CsAlSiS4 (I-4)
functional: r2SCAN+rVV10
formation energy from the elements: -1.27 eV per atom

Cs2PdCl5 (P4/mmm)
functional: r2SCAN+rVV10
formation energy from the elements: -1.61 eV per atom

Th3In5 (Cmcm)
functional: DFT-PBE
formation energy from the elements: -0.36 eV per atom

NbCl$_2$F$_2$ (Immm, orthorhombic)
functional: r2SCAN+D4
formation energy from the elements: -2.46 eV per atom

Rb$_4$Be$_3$P$_3$Br (P$\bar{6}$m2, hexagonal)
functional: r2SCAN+rVV10
formation energy from the elements: -0.55 eV per atom

PdCs2I2Br4 (I4/mmm, #139)
functional: r2SCAN+rVV10
formation energy from the elements: -1.12 eV per atom

Ti2Sn (P63/mmc)
functional: r2SCAN+rVV10
formation energy from the elements: -0.40 eV per atom

Cu$_4$SnS$_4$ (I$\bar{4}$2m, tetragonal)
functional: r2SCAN+rVV10
formation energy from the elements: -0.15 eV per atom
observed: Cu4SnS4 (Pnma): formation enthalpy -327.7 kJ/mol (298 K, EMF)

CaRhAs (P2$_1$3, cubic)
functional: DFT-PBE
formation energy from the elements: -0.84 eV per atom

CaCl$_2$ (I4$_1$/amd, tetragonal)
functional: DFT-HSE06
formation energy from the elements: -2.56 eV per atom
observed: CaCl2 (Pnnm): formation enthalpy -795.7 kJ/mol, or -2.749 eV/atom (298 K, experimental value from the JANAF tables)

LiPo (P-6m2)
functional: r2SCAN+rVV10
formation energy from the elements: -0.64 eV per atom

Ac$_2$MgTiO$_6$ (P2$_1$/m, monoclinic)
functional: DFT-r2SCAN
formation energy from the elements: -3.54 eV per atom